Computed values

- Al$_{4}$CO$_{4}$ (Cmc2$_{1}$): r²SCAN+rVV10 E$_{form}$ -2.54 eV/atom; vs measured: formation enthalpy = -2303 kJ/mol, or -2.652 eV/atom (powder, 298.15 K, vapour pressure measurements)
- CsAg$_{2}$Cd$_{4}$ (I4/mcm): r²SCAN+rVV10 E$_{form}$ -0.02 eV/atom
- alpha-Y$_{2}$Si$_{2}$O$_{7}$: PBE0 E$_{form}$ -3.37 eV/atom
- Ga$_{2}$Zr$_{7}$N$_{7}$ (P4/nmm): LDA E$_{form}$ -1.80 eV/atom
- Y$_{3}$N$_{2}$ (R-3m): r²SCAN+rVV10 E$_{form}$ -1.60 eV/atom
- La$_{5}$Ni$_{2}$Si$_{3}$ (P2$_{1}$/m): r²SCAN E$_{form}$ -0.66 eV/atom
- Ba$_{2}$CdHfO$_{5}$ (Ima2): r²SCAN E$_{form}$ -2.89 eV/atom
- ZnIn2SnP4 (I-42m): r²SCAN E$_{form}$ -0.32 eV/atom
- Hf2(CN2)N2 (Immm): r²SCAN E$_{form}$ -1.31 eV/atom
- GaTiO$_{3}$ (P1): r²SCAN+U E$_{form}$ -2.63 eV/atom
- ordered In$_{0.5}$Al$_{0.5}$As (R3m): r²SCAN E$_{form}$ -0.48 eV/atom
- BaMgSi (P4/nmm): r²SCAN E$_{form}$ -0.48 eV/atom